r²SCAN predicts that ordered Sc0.25Al0.75N (Pm-3m, #221) has an a of 4.188 Å.
r²SCAN gives tin-site antimony (site 1 of 3) in ordered Sn0.3125Ge0.6875 (Pmm2, #25) (1 in 10) an a of 4.234 Å, a lattice parameter b of 16.91 Å, a c of 5.978 Å, a ⟨dNN⟩ (dopant site, 4-fold coordination) of 2.695 Å and an atomic volume change ΔΩ/Ω0 of 0.974 %.
GGA-PBEsol predicts that nitrogen-site oxygen (site 1 of 4) in ordered In0.25Ga0.75N (P3m1, #156) (6.25% O) has an a of 3.270 Å, a c of 10.77 Å, a ⟨dNN⟩ (dopant site, 4-fold coordination) of 2.057 Å and an atomic volume change ΔΩ/Ω0 of 0.916 %.
GGA-PBEsol predicts that indium-site silicon (site 3 of 3) in In3Ga3PAs5 (R3, #146) (1 in 12) has an a of 7.116 Å, a c of 20.29 Å, a ⟨dNN⟩ (dopant site, 4-fold coordination) of 2.384 Å and an atomic volume change ΔΩ/Ω0 of -0.874 %.
GGA-PBEsol predicts that MnCoAlSi (F-43m, #216) has an a of 5.599 Å.
GGA-PBE predicts that bismuth-site germanium (site 2 of 2) in Bi2RuFeO6 (R3, #146) (1 in 6) (remark: not the ground state; doubtful) has an a of 5.636 Å, a c of 13.87 Å, a ⟨dNN⟩ (dopant site, 6-fold coordination) of 2.345 Å and an atomic volume change ΔΩ/Ω0 of -0.853 %.
GGA-PBEsol gives nickel-site copper in CaMgNi4 (F-43m, #216) (1 in 16) an a of 6.923 Å, a ⟨dNN⟩ (dopant site, 6-fold coordination) of 2.469 Å and an atomic volume change ΔΩ/Ω0 of 0.620 %.
GGA-PBE predicts that aluminum-site indium in Pt3Al (Pm-3m, #221) (1 in 8) has an a of 3.934 Å, a ⟨dNN⟩ (dopant site, 12-fold coordination) of 2.836 Å and an atomic volume change ΔΩ/Ω0 of 1.310 %.
GGA-PBE gives PbSi9 (R3m, #160) an a of 3.951 Å, a c of 49.02 Å, a mass density of 3.457 g/cm^3, an average nearest-neighbor distance of 2.390 Å and a closest atom–atom distance of 2.345 Å.
GGA-PBEsol gives selenium-site phosphorus in NiSe2 (Pa-3, #205) (1 in 16) an a of 5.810 Å, a ⟨dNN⟩ (dopant site, 4-fold coordination) of 2.330 Å and an atomic volume change ΔΩ/Ω0 of -1.078 %.
LDA predicts that MgTiB4 (P6/mmm) has an a of 3.010 Å and a c of 6.697 Å.
GGA-PBEsol gives As substituting for Se (next to 3 Zn) in a sheet of ZnBi2Se4 (25% As) an a of 3.944 Å, a thickness d from the bottommost to the topmost atom of 10.11 Å, a ⟨dNN⟩ (dopant site, 3-fold coordination) of 2.628 Å and a relative change in area per atom of -3.529 %.
PBE+D3(BJ) predicts that sulfur-site phosphorus (next to 3 Ti) in TiSnS4 (P-3m1, #164) (under -0.8% of biaxial strain in the (0001) plane, 1 in 16) has an a of 3.503 Å, a c of 11.15 Å, a ⟨dNN⟩ (dopant site, 3-fold coordination) of 2.462 Å and an atomic volume change ΔΩ/Ω0 of -2.314 %.
PBE+D3(BJ) gives sulfur-site arsenic (site 7 of 8) in SnZrS4 (P3m1, #156) (12.5% As) an a of 3.617 Å, a c of 23.71 Å, a ⟨dNN⟩ (dopant site, 3-fold coordination) of 2.823 Å and an atomic volume change ΔΩ/Ω0 of 0.091 %.
LDA gives indium-site tin in ordered Sc0.75In0.25N (Cmmm, #65) (1 in 4) an a of 6.283 Å, a lattice parameter b of 8.971 Å, a c of 3.166 Å, a ⟨dNN⟩ (dopant site, 6-fold coordination) of 2.219 Å and an atomic volume change ΔΩ/Ω0 of -0.402 %.
GGA-PBEsol predicts that lanthanum-site barium in Mg2LaTaO6 (R-3, #148) (1 in 4) has an a of 5.602 Å, a c of 14.33 Å, a ⟨dNN⟩ (dopant site, 6-fold coordination) of 2.599 Å and an atomic volume change ΔΩ/Ω0 of 1.667 %.
GGA-PBEsol predicts that Sn substituting for In (site 2 of 2) in Sc2In2AlN5 (R3m) (16.7% Sn) has an a of 3.159 Å, a c of 38.75 Å, a ⟨dNN⟩ (dopant site, 6-fold coordination) of 2.220 Å and an atomic volume change ΔΩ/Ω0 of -0.060 %.
GGA-PBEsol gives NbC (I4/mmm, #139) (under -0.8% of biaxial strain in the (001) plane) an a of 3.116 Å and a c of 4.465 Å.
GGA-PBEsol predicts that cadmium-site indium in RbYCdN2 (Pmm2, #25) (1 in 6) has an a of 4.186 Å, a lattice parameter b of 4.182 Å, a c of 6.671 Å, a ⟨dNN⟩ (dopant site, 4-fold coordination) of 2.232 Å and an atomic volume change ΔΩ/Ω0 of 1.986 %.
GGA-PBEsol predicts that zirconium-site yttrium (site 1 of 2) in ordered Zr0.75Hf0.25O2 (Pmm2, #25) (1 in 6) has an a of 3.612 Å, a lattice parameter b of 7.244 Å, a c of 5.159 Å, a ⟨dNN⟩ (dopant site, 4-fold coordination) of 2.239 Å and an atomic volume change ΔΩ/Ω0 of 2.094 %.
GGA-PBE gives Zr3N4 (I41/amd, #141) an a of 6.478 Å and a c of 9.161 Å.
GGA-PBEsol predicts that boron-site sulfur in Fe2B (I4/mcm, #140) (1 in 8) has an a of 5.013 Å, a c of 4.231 Å, a ⟨dNN⟩ (dopant site, 10-fold coordination) of 2.211 Å and an atomic volume change ΔΩ/Ω0 of 3.043 %.
r²SCAN predicts that Hf8N5 (P-4m2, #115) has an a of 4.489 Å and a c of 9.124 Å.
GGA-PBE gives beta-TaNO (P21/c) an a of 5.008 Å, a lattice parameter b of 5.066 Å and a c of 5.226 Å. In the lab, it shows a = 4.967, b = 5.035, c = 5.183 Å (baddeleyite (monoclinic), 300 K, powder XRD, on the paper's own axes).
GGA-PBE gives strontium-site potassium in SrPd2PAs (P4mm, #99) (16.7% K) an a of 4.284 Å, a c of 5.335 Å, a ⟨dNN⟩ (dopant site, 16-fold coordination) of 3.373 Å and an atomic volume change ΔΩ/Ω0 of 0.027 %.
GGA-PBEsol predicts that La substituting for Y in YScAuGa (P-43m) (1 in 8) has an a of 6.927 Å, a ⟨dNN⟩ (dopant site, 8-fold coordination) of 3.107 Å and an atomic volume change ΔΩ/Ω0 of 1.149 %.
GGA-PBEsol gives CrNbO4 (I-4m2) an a of 3.873 Å, a c of 9.449 Å, a mass density of 4.894 g/cm^3, an average nearest-neighbor distance of 1.974 Å and a closest atom–atom distance of 1.974 Å.
r²SCAN gives yttrium-site lanthanum in YRu2Si2 (I4/mmm, #139) (1 in 5) an a of 4.183 Å, a c of 9.600 Å, a ⟨dNN⟩ (dopant site, 18-fold coordination) of 3.252 Å and an atomic volume change ΔΩ/Ω0 of 1.445 %.
GGA-PBEsol predicts that Ti4CN3 (C2/m) has an a of 9.919 Å, a lattice parameter b of 2.987 Å, a c of 5.173 Å, a mass density of 5.400 g/cm^3, an average nearest-neighbor distance of 2.105 Å and a lattice parameter β (conventional cell) of 100.0 degrees.
GGA-PBEsol gives Cd2SSe (P3m1) an a of 4.215 Å and a c of 6.884 Å.
GGA-PBE predicts that Ni3Cd2Sn2 (C2/m) has an a of 12.31 Å, a lattice parameter b of 4.093 Å, a c of 5.418 Å, a mass density of 8.242 g/cm^3, an average nearest-neighbor distance of 2.604 Å and a lattice parameter β (conventional cell) of 109.5 degrees.
GGA-PBE predicts that GaGe17Si6 (P1) has an a of 8.023 Å, a lattice parameter b of 8.024 Å and a c of 10.66 Å.